At the r2SCAN level, the (010) surface of Cu2SiTe3 (Cc) shows a surface formation energy of 0.39 J m⁻².
At the r2SCAN+rVV10 level, Cs3NbTe4 (Pnma, #62) shows a mean atomic volume of 45.8 Å^3/atom.
At the r2SCAN+rVV10 level, the (11-20) face of CdIn (R-3m, #166) shows a surface formation energy of 0.63 J m⁻².
According to Boltzmann equation in PET-MAD, on a structure that the potential relaxed and DFT didn't, with Li's mass set to 107.9, LiGaTe2 (I-42d) (temperature: 300, mass of: Li, mass: 107.9) has a κC/(κP + κC) at T = 300 K (MLIP-based phonon BTE, mass substitution on one element) of 2.85 %, a 4ph share of the total scattering rate of heat-carrying phonons at 300 K (phonon BTE with an ML potential, mass substitution on one element) of 13.2 %, a κ-weighted median phonon MFP at 300 K with mass substitution on one element (Boltzmann transport, ML force field) of 73.8 nm, an a-axis lattice thermal conductivity at 300 K (BTE, machine-learned potential, atomic mass of one element modified) of 2.49 W/m-K, a MLIP-based phonon thermal conductivity in the b direction at 300 K from Boltzmann transport theory with one element's mass artificially altered of 2.49 W/m-K and a phonon thermal conductivity in the c direction at 300 K from the Boltzmann transport equation using a machine-learned interatomic potential, with one element's mass altered of 2.91 W/m-K.
At the r2SCAN level, Li6PdH8 (Fm-3m, #225) shows a mean atomic volume of 8.7 Å^3/atom.
According to r2SCAN, La3Rh9SiB5 (P-6m2, #187) (spin-orbit: if heavy) has an Allen-Dynes logarithmic average frequency ωln (r2SCAN, any SOC correction included) of 16.6 meV, an intrinsic London penetration depth from r²SCAN, with any correction for spin-orbit coupling of 54 nm, a clean-limit coherence length (r2SCAN, with any SOC correction) of 499 nm, a relative width of the superconducting gap distribution on the Fermi surface in r2SCAN, with any spin-orbit coupling correction of 58 % and a product λ⟨ω²⟩ of EPC constant and mean square phonon frequency in r2SCAN, with any SOC correction of 357 meV².
According to r2SCAN, Ru3OsSi4 (R3, #146) has a shear modulus of 110 GPa and a Young's modulus of 285 GPa.
At the r2SCANh level, ilmenite-type LiNbO3 (R-3) shows a mean atomic volume of 11.1 Å^3/atom. Experiment gives it a volume of 11.26 Å³/atom (diffraction).
According to r2SCAN, MgWC2 (R-3m, #166) has a transport spin polarization (negative if minority spins dominate) of 0.00 %, a minimum plasma energy ħω_p over all directions of 3.93 eV, a largest plasma energy ħω_p along any direction of 4.22 eV, a ρλ product of 18.3 10⁻¹⁶ Ω m², a resistivity × electron MFP, best axis of 17.7 10⁻¹⁶ Ω m² and a resistivity–mean free path product along the least favorable axis of 19.6 10⁻¹⁶ Ω m².
According to r2SCAN, SrPd2Zn2 (I4/mmm, #139) has a hyperbolic window width ΔE of 0.04 eV, a C*ab of 8, a L* colour parameter of 81, a CIELAB a* of 4, a CIELAB b* of 7 and a minimum plasma energy over polarizations of 3.10 eV.
At the r2SCAN level, TaVSi4 (P6422) shows a D_calc of 7.03 g/cm^3, an energy relative to competing phases of 32 meV atom⁻¹, an E_coh of 5.65 eV/atom and a N(EF) of 0.45 per eV per atom.
According to r2SCAN+rVV10, Ba2Ge2Te5 (Pna21) has a net magnetization of 0.00 μ_B/atom.
At the r2SCAN level, the (10-10) surface of YZr2B6 (P6/mmm) shows a surface formation energy of 2.90 J m⁻².
According to r2SCAN, AuScS2 (R-3m, #166) has a D_calc of 5.59 g/cm^3, an energy relative to competing phases of 24 meV atom⁻¹ and an E_coh of 4.73 eV/atom.
At the Boltzmann equation in r2SCAN+U level, Cs2Ni2W3O12 (P213) (temperature: 200) shows a mean relative phonon linewidth at 200 K (BTE, r2SCAN+U) of 3.80 % and an off-diagonal share of the phonon thermal conductivity at 200 K in an r2SCAN+U BTE calculation of 46.56 %.
At the r2SCAN+rVV10 level, the (11-20) face of Ba3N (P63/mcm, #193) shows a surface formation energy of 0.32 J m⁻².